In experiments on CaCuIn2 (Cmcm), the volume is 22.09 Å³/atom (diffraction). r2SCAN+rVV10 gives orthorhombic CaCuIn2 [#63] a volume of 22 Å³ per atom.
r2SCAN+D4 predicts that WO2Cl2 [Imm2] has a volume of 21 Å³ per atom.
r2SCAN+rVV10 gives orthorhombic NH4InBr2 [#25] a volume of 16 Å³ per atom.
Experimentally, NbSbO4 (Pna21) has a volume of 13.47 Å³/atom (diffraction). r²SCAN predicts that monoclinic NbSbO4 [#9] has a volume of 14 Å³ per atom.
r²SCAN gives Ti3MoRe [R3m] a volume of 16 Å³ per atom.
r2SCAN+rVV10 gives rhombohedral NaIBr2 [#166] a volume of 35 Å³ per atom.
r2SCAN+rVV10 gives orthorhombic In5P3S2Br2 [#44] a volume of 28 Å³ per atom.
HSE06+D3 gives orthorhombic cadmium bromide [#63] a volume of 31 Å³ per atom.
r²SCAN predicts that rhombohedral KTi3Bi3Te [#166] has a volume of 27 Å³ per atom.
r2SCAN+D4 gives tetragonal (NO)(BrF4) [#108] a volume of 15 Å³ per atom.
r2SCAN+rVV10 predicts that rhombohedral Nb6MoPd [#166] has a volume of 17 Å³ per atom.
optB86b-vdW gives rhombohedral Ge2TeI2 [#166] a volume of 32 Å³ per atom.
r²SCAN gives La2TlH2 [I4/mmm] a volume of 22 Å³ per atom.
r2SCAN+rVV10 gives cubic francium hydride [#221] a volume of 29 Å³ per atom.
r²SCAN gives trigonal Sr3Y2Cu4Si3 [#164] a volume of 25 Å³ per atom.
HSE gives monoclinic Hg2Te2SO8 [#15] a volume of 21 Å³ per atom.